Computed values

Within DD-r2SCANH, orthorhombic MgSiN₂ (Pna2₁) is found to have a computed electronic band gap of 6.60 eV. As measured, MgSiN2 (Pna21) has a band gap of 5.6 eV (wurtzite-type superstructure, orthorhombic, powder, X-ray absorption and emission spectroscopy). orthorhombic Ba1 Cd1 Ge1 S4 (Ama2) was studied in PBEsol, where its computed electronic band gap equals 2.27 eV. Experiment gives Ba1 Cd1 Ge1 S4 (orthorhombic, Fdd2) a band gap of 2.58 eV. Within r2SCAN, Th2SeS (R-3m) is found to have a computed electronic band gap of 0.00 eV. Within r2SCAN, cubic Cu1 Ga1 Rh2 (Fm3̄m) is found to have a computed electronic band gap of 0.00 eV. NiAs-type PtPb was studied in r2SCAN, where its computed electronic band gap equals 0.00 eV. orthorhombic La1 Na1 Se4 Si1 (P2₁2₁2₁) was studied in HSE06, where its computed electronic band gap equals 3.12 eV. Within GW (G0W0@r2SCAN), orthorhombic Cd2 F6 Pd1 (Cmce) (start: r²SCAN) is found to have a computed electronic band gap of 4.28 eV. triclinic Cr1 O9 S1 U1 (P1̄) was studied in HSE06, where its computed electronic band gap equals 3.88 eV. cubic Cs2 F6 Pt1 (Fm3̄m) was studied in DD-r2SCANH with spin-orbit coupling, where its computed electronic band gap equals 8.15 eV. tetragonal Ag2 I4 Zn1 (I4̄) was studied in HSE06, where its computed electronic band gap equals 3.16 eV. Within r2SCAN, trigonal H6 Mg1 Sr2 (P3̄m1) is found to have a computed electronic band gap of 3.31 eV. hexagonal B2 P4 W1 (P6₃mc) was studied in HSE06 with spin-orbit coupling, where its computed electronic band gap equals 0.80 eV. L12 ScIr₃ was studied in PBE, where its computed electronic band gap equals 0.00 eV. Na4BaO3 (C2/m) (start: r²SCAN) was studied in GW (G0W0@r2SCAN), where its computed electronic band gap equals 4.39 eV. Within HSE06, tetragonal Bi1 Lu1 O8 P2 (I4̄m2) is found to have a computed electronic band gap of 6.25 eV. Within DD-r2SCANH with spin-orbit coupling, rhombohedral Al2 As2 O7 Rb2 (R3̄m) is found to have a computed electronic band gap of 7.68 eV. Within r2SCAN, S-phase MgCuAl₂ is found to have a computed electronic band gap of 0.00 eV. Within r2SCAN+rVV10, monoclinic As1 Cd1 S3 Tl1 (C2/m) is found to have a computed electronic band gap of 1.55 eV. monoclinic Ag1 Al5 S8 (C2) was studied in HSE06, where its computed electronic band gap equals 2.94 eV. tetragonal As4 Be4 Ca1 Sr1 (P4/mmm) was studied in r2SCAN+rVV10, where its computed electronic band gap equals 0.95 eV. Within GW (G0W0@r2SCAN), gurimite (Ba₃V₂O₈) is found to have a computed electronic band gap of 6.15 eV. Experimentally, it has a band gap of 3.57 eV (powder, UV-vis diffuse reflectance). Within r2SCAN+rVV10, tetragonal Be3 I2 Te2 (P4̄m2) is found to have a computed electronic band gap of 2.82 eV. Within DD-r2SCANH with spin-orbit coupling, matlockite-type SrBrF (P4/nmm) is found to have a computed electronic band gap of 7.96 eV. monoclinic Cu2 Ge1 Mg1 O4 (C2/c) was studied in DD-r2SCANH with spin-orbit coupling, where its computed electronic band gap equals 3.11 eV. Within HSE06, tetragonal Ba1 Ge1 Li2 S4 (I4̄2m) is found to have a computed electronic band gap of 3.22 eV. When it is measured, the band gap is 3.66 eV (powder). monoclinic O6 Re1 Ta1 (P2₁) was studied in HSE06, where its computed electronic band gap equals 2.32 eV. Within r2SCAN, tetragonal Hf2 O6 Si1 (I4₁/a) is found to have a computed electronic band gap of 5.11 eV. NiHg (Pm-3m) was studied in PBE, where its computed electronic band gap equals 0.00 eV. VPt (P4/mmm) was studied in PBE, where its computed electronic band gap equals 0.00 eV. monoclinic Al1 Ga3 O6 (Cm) was studied in HSE06, where its computed electronic band gap equals 4.57 eV. In experiments on Al0.5Ga1.5O3 (alloy, monoclinic beta, C2/m), the band gap is 5.15 eV (film, XPS energy loss onset). cubic Re1 S1 Te1 (F4̄3m) was studied in HSE06, where its computed electronic band gap equals 0.57 eV. Within HSE06, Er2Se2S (Immm) (remark: 4f levels left out) is found to have a computed electronic band gap of 1.69 eV.